Calculated properties

Within r2SCAN meta-GGA, GdSnC (space group P4/nmm) (remark: doubtful) is found to have a spin polarization ratio near the Fermi energy of 7.71 %.
Within CAM-B3LYP, Hf4TiS6Se4 (space group P3m1) is found to have a calculated Eg (direct) of 3.447 eV.
Within rev-vdW-DF2, wurtzite BeS (space group P63mc) is found to have a calculated Eg (direct) of 5.138 eV.
Within DFT (PBEsol), ZnPd2Cu (space group Fm-3m) (+0.8% biaxial strain in the (110) plane) is found to have a minimum optical phonon frequency ω_min at the Γ point (imaginary modes negative) of 155.7 1/cm.
In3PSb2 (space group P3m1) was studied in DFT-LDA, where its bulk elastic modulus equals 52 GPa.
Within PET-OMAD-S (machine-learned potential), PbGeO4 (space group P-421m) is found to have a minimum optical phonon frequency ω_min at the Γ point (imaginary modes negative) of 82.74 1/cm.
Within PET-OMAD-S (machine-learned potential), Hg6ZnS2Se5 (space group R3m) is found to have a minimum optical phonon frequency ω_min at the Γ point (imaginary modes negative) of 13.90 1/cm.
LiScCl4 (space group P2/m) was studied in rVV10, where its heat of formation equals -2.23 eV atom⁻¹.
Within HSE06 hybrid DFT, Sc3HfNb2P6 (space group C2/m) is found to have an average DOS within approximately ±0.4 eV of the Fermi level of 0.284 states/eV per atom.
VMo3N4 (space group P-6m2) (+1.2% shear strain between [0001] and [1-100]) was studied in DFT-LDA, where its average DOS within approximately ±0.2 eV of the Fermi level equals 0.374 states/eV per atom.
Cd3Zn3S4Se2 (space group P3m1) was studied in DFT (PBEsol), where its volume equals 23.0 Å^3/atom.
Within DFT (PBEsol), Ag3PdCu2Sn2 (space group Amm2) is found to have a minimum optical phonon frequency ω_min at the Γ point (imaginary modes negative) of 68.48 1/cm, an electron-phonon interaction constant lambda of 0.488 and an electronic mean free path at T = 300 K of 7.684 nm.
Within HSE06 hybrid DFT, CaInGe (space group C2/m) (remark: doubtful: it includes the strain energy of another functional's geometry) is found to have a heat of formation of -0.45 eV atom⁻¹.
Within HSE06 hybrid DFT, Ta3C2 (space group P-3m1) is found to have a volume of 12.7 Å^3/atom.
BaLi2SiTe3Se (space group Cm) was studied in HSE06 hybrid DFT, where its effective mass of electrons equals 0.35 mₑ.
Within r²SCAN-L, Pt5S3Se5Te2 (space group P3m1) (-3% biaxial strain in the (0001) plane) is found to have a calculated band gap Eg of 0.00 eV.
Al5Ga (space group Cmmm) was studied in MS2 (remark: doubtful: it includes the strain energy of another functional's geometry), where its heat of formation equals 0.00 eV atom⁻¹.
Zr2CN (space group P6_3/mmc) (on the lattice of Nb2CN) was studied in rSCAN, where its average DOS within approximately ±0.2 eV of the Fermi level equals 0.318 states/eV per atom.
WGa3 (space group Pmm2) was studied in DFT (PBEsol), where its heat of formation equals 0.09 eV atom⁻¹.
As measured, Gd2O2Se (P-3m1) has a = 3.873, c = 6.854 Å (diffraction). Within DFT (PBEsol), Gd2O2Se (space group P-3m1) is found to have a lattice constant a of 3.852 Å, a unit-cell parameter c of 6.814 Å, a mass per unit volume of 8.070 g/cm³, a mean nearest-neighbour distance of 2.428 Å and a mean interatomic distance between selenium and its 6 nearest neighbouring atoms of 2.972 Å.
TiOs2Sn (space group Fm-3m) was studied in HSE06 hybrid DFT, where its heat of formation equals -0.46 eV atom⁻¹.
Within revTPSS, Sr2CN2F2 (space group P-3m1) is found to have a calculated Eg (direct) of 4.048 eV.
Within PET-OMat-S (machine-learned potential), chalcopyrite CuGaS2 (space group I-42d) (-2% uniaxial strain along [110]) is found to have a minimum optical phonon frequency ω_min at the Γ point (imaginary modes negative) of 75.36 1/cm.
Within PET-MAD-S 1.6 (machine-learned potential), Nb2WMo (space group C2/m) is found to have a bulk elastic modulus of 162 GPa.
As measured, ZrB2 (P6/mmm) has a volume of 10.18 Å³/atom (diffraction). Within HSE06 hybrid DFT, AlB2-type zirconium diboride is found to have a volume of 10.2 Å^3/atom.
LiAgSe (space group F-43m) was studied in DFT-LDA, where its minimum optical phonon frequency ω_min at the Γ point (imaginary modes negative) equals 133.3 1/cm.
Within DFT (PBEsol), Mg2CdZnSe4 (space group P-4m2) is found to have an orientationally averaged effective hole mass (harmonic average) of 0.347 mₑ, a Hill-averaged shear modulus GH of 17.18 GPa, a Hill Young's modulus EH of 46.45 GPa, a C11 of 81.39 GPa and a C12 of 29.74 GPa.
Rb2AuBr (space group Cmcm) (on the lattice of Rb2AuCl) was studied in HSE06 hybrid DFT (remark: without LO-TO splitting), where its ω_max(Γ) equals 114 1/cm.
Within DFT (PBEsol), MgCu2GeTe2Se2 (space group Fmm2) is found to have a volume of 24.9 Å^3/atom.
Within AM05, Rb4Au2HCl (space group P2/m) (remark: doubtful: it includes the strain energy of another functional's geometry) is found to have a heat of formation of -0.53 eV atom⁻¹.
LiMgTlF4 (space group I4mm) was studied in DFT-LDA, where its volume equals 14.2 Å^3/atom.
Within DFT (PBEsol), HfZr2N2 (space group Immm) is found to have a volume of 14.1 Å^3/atom.